PET-OMat-S (machine-learned potential) predicts that orthorhombic V8N5 [#65] has a volume of 10.1 Å³ per atom.
GGA-PBEsol gives monoclinic Sn6SSe3Te2 [#6] a volume of 27.4 Å³ per atom.
PBE+D3(BJ) gives Al4Se3Te3 [P2/m] (+0.5% biaxial strain in the (001) plane) a volume of 24.2 Å³ per atom.
When CsSnI3 (Pnma) is measured, the volume is 43.59 Å³/atom (300 K, diffraction). r²SCAN gives α-CsSnI3 [#221] a volume of 48.7 Å³ per atom.
GFN1-xTB (tight binding) predicts that orthorhombic ordered W0.75Mo0.25S2 [#25] has a volume of 17.2 Å³ per atom.
PET-MAD-S 1.6 (machine-learned potential) predicts that PbSn4Te5 [I4/mmm] has a volume of 33.1 Å³ per atom.
In the lab, ZrO2 (P21/c) shows a volume of 11.88 Å³/atom (diffraction). PET-OMat-S+D3(BJ) (machine-learned potential) gives rutile-type ZrO2 a volume of 12.9 Å³ per atom.
Experiment gives GeS (Pnma) a volume of 20.48 Å³/atom (diffraction). LDA gives GeS [Cmcm] a volume of 18.4 Å³ per atom.